First-principles data

trigonal SiC (silicon carbide) (space group P3m1) by GFN1-xTB (tight binding) -> mean atomic volume 11.8 A^3/atom; vs lab value: SiC (R3m): volume = 10.36 Å³/atom (diffraction)
WMoS3Se (space group P3m1), -2% biaxial strain in the (0001) plane by MACE-MPA-0+D3(BJ) (machine-learned potential) -> mean atomic volume 17.9 A^3/atom
A15 vanadium-gallium by r²SCAN -> mean atomic volume 13.5 A^3/atom
tetragonal Gd$_4$Pd$_3$Bi$_8$ intermetallic (space group P$\bar{4}$m2) by PBE+U -> mean atomic volume 27.4 A^3/atom
trigonal cadmium zinc sulfide (CdZn$_3$S$_4$) (space group P3m1) by GGA-PBE -> mean atomic volume 21.6 A^3/atom
LaMn2Ge2 (space group I4/mmm), spins ferromagnetic by GGA-PBEsol -> mean atomic volume 17.5 A^3/atom
tetragonal In$_2$NP (space group P$\bar{4}$m2) by r²SCAN -> mean atomic volume 20.1 A^3/atom
KYVO4 (space group Pbcm) by PBE+U -> mean atomic volume 13.7 A^3/atom
HfZr3S8 (space group P-4m2), at 1.5 GPa by GGA-PBEsol -> mean atomic volume 19.7 A^3/atom
HfZrN2 (space group P4/mmm) by GGA-PBEsol -> mean atomic volume 11.6 A^3/atom
hexagonal Sn$_2$KNF$_2$ (space group P$\bar{6}$m2), under 2 GPa pressure by GGA-PBEsol -> mean atomic volume 16.6 A^3/atom
cubic cesium bismuth oxide (CsBiO$_3$) (space group Pm$\bar{3}$m) by GGA-PBEsol -> mean atomic volume 16.3 A^3/atom